tetragonal PtS was studied in HSE03, where its theoretical lowest direct bandgap equals 1.458 eV. When it is measured, the optical gap is 0.8 eV (tetragonal, B17, polycrystal). Ir2Sb (No. 225) was studied in PBE, where its cell volume per atom equals 19 Å³ per atom. Cs2AgBiBr6 double perovskite was studied in r²SCAN, where its ν_VRH equals 0.329, its polycrystalline P-wave velocity equals 2.794 km s⁻¹, its transverse sound velocity vt of the polycrystalline aggregate equals 1.411 km s⁻¹ and its Debye temperature from elastic wave velocities equals 142.0 K. TaNbAg2 (No. 123) (on the lattice of TaNbRu2) was studied in rev-vdW-DF2, where its electronic density of states near the Fermi level (within about 0.2 eV) equals 1.076 states/eV per atom and its average vF equals 2.994 10⁵ m/s. BeZrSi (No. 194) was studied in LDA, where its cell volume per atom equals 14 Å³ per atom. Within PBEsol, VAs (No. 194) is found to have a cell volume per atom of 15 Å³ per atom. Within PBEsol, zinc-blende CdS (No. 216) (+2.25% biaxial strain in the (110) plane) is found to have a GH of 18.36 GPa, a Hill Young's modulus EH of 49.55 GPa, a strain-induced change in total energy of 6.728 meV per atom, an average in-plane stress (σxx + σyy)/2 (tensile > 0) of 2.026 GPa and a ν_VRH of 0.349. Experiment gives unstrained CdS (P63mc) a Young's modulus of 45 GPa and a Poisson's ratio of 0.364 (isotropic average of measured elastic constants). Experiment gives unstrained CdS (hexagonal, P63mc) a shear modulus of 15 GPa (polycrystal, 293 K). Within WC, ZrMo2 Laves phase is found to have an electronic density of states near the Fermi level (within about 0.2 eV) of 0.534 states/eV per atom. InAl2P2As (I-4m2) (+3% biaxial strain in the (001) plane, other dimensions held) was studied in HSE06@PBE, where its theoretical energy gap equals 2.2 eV. Within PET-OMAD-S (machine-learned potential), TaTiC2 (No. 166) is found to have a single-crystal elastic constant C44 of 193.4 GPa, a ν_VRH of 0.241, a polycrystalline P-wave velocity of 6.896 km s⁻¹, a transverse sound velocity vt of the polycrystalline aggregate of 4.028 km s⁻¹ and a Debye temperature from elastic wave velocities of 608.9 K. Within GW (G0W0 from PBEsol), B2NP (No. 115) (+1% uniaxial strain along [001], other dimensions held) is found to have a theoretical energy gap of 1.4 eV. L12 Pt3Pb (No. 221) was studied in PET-OMAD-S (machine-learned potential), where its GH equals 46.85 GPa, its Hill Young's modulus EH equals 129.7 GPa, its single-crystal elastic constant C11 equals 233.6 GPa, its single-crystal elastic constant C12 equals 162.1 GPa, its single-crystal elastic constant C44 equals 56.17 GPa and its ν_VRH equals 0.384. Within PBEsol, NbMo2Al (P4/mmm) is found to have a phonon contribution to the basal-plane electrical resistivity at room temperature of 80.14 uOhm cm, a 300 K lattice-scattering resistivity along c of 29.91 uOhm cm, an electron-phonon coupling parameter of 1.001 and an electron MFP at room temperature of 2.385 nm. In2AlPAs2 (I-4m2) was studied in PBEsol, where its single-crystal elastic constant C13 equals 50.28 GPa, its single-crystal elastic constant C33 equals 92.22 GPa, its single-crystal elastic constant C44 equals 42.71 GPa, its ν_VRH equals 0.285, its theoretical Vickers hardness (Hv, empirical model) equals 4.901 GPa and its polycrystalline P-wave velocity equals 4.756 km s⁻¹. Within r²SCAN, YB6 (No. 221) (+4.5% biaxial strain in the (001) plane) is found to have a volumetric mass density of 3.437 g/cm³, an average nearest-neighbor distance of 1.882 Å, a shortest Y–neighbor distance in the first coordination shell of 3.072 Å, a maximum first-shell bond length around yttrium of 3.129 Å and a perpendicular strain ε⊥ along the (001) normal of -0.528 %. In the lab, unstrained YB6 (cubic, Pm-3m) shows a density of 3.72 g/cm³ (theoretical density). Within r²SCAN, CaGaSiH (No. 156) is found to have a cell volume per atom of 17 Å³ per atom. When it is measured, the volume is 17.26 Å³/atom (diffraction). Within PET-OMAD-S (machine-learned potential), Hf2N2S (No. 164) is found to have a lattice thermal conductivity at room temperature, averaged over x, y and z of 14.04 W m⁻¹ K⁻¹, a κ_lat ⊥ c at room temperature of 17.41 W m⁻¹ K⁻¹, a c-axis component of the lattice thermal conductivity tensor at room temperature of 7.313 W m⁻¹ K⁻¹ and an isotropic average of the lattice thermal conductivity tensor at room temperature in the absence of isotopic disorder of 14.26 W m⁻¹ K⁻¹. HfNbC2 (No. 164) was studied in PBEsol, where its volumetric mass density equals 10.02 g/cm³, its average nearest-neighbor distance equals 2.294 Å, its unit cell dimension a equals 3.177 Å, its c lattice constant equals 5.599 Å and its mean distance d_avg of the 6 nearest atoms from the Hf site equals 2.334 Å. Within LDA, NaCl-type LaP (remark: doubtful) is found to have an electronic density of states near the Fermi level (within about 0.2 eV) of 0.118 states/eV per atom. Within r2SCAN+D3(BJ), rock-salt NaBr (Fm-3m) is found to have a theoretical energy gap of 5.1 eV. Experimentally, it has a band gap of 7.7 eV (single crystal). antifluorite Rb2Te (No. 225) was studied in r²SCAN (remark: doubtful), where its hole effective mass mh* harmonically averaged over directions equals 2.496 m₀. BeZnSe2 (R3m) (+0.5% biaxial strain in the (0001) plane) was studied in PET-MAD-S 1.6 (machine-learned potential), where its cell volume per atom equals 20 Å³ per atom. fcc Ru was studied in PBE, where its electronic density of states near the Fermi level (within about 0.4 eV) equals 1.144 states/eV per atom. TiTaRhAl (No. 99) was studied in PET-MAD-S 1.6 (machine-learned potential) (remark: without LO-TO splitting), where its top zone-centre optical mode equals 324 cm-1.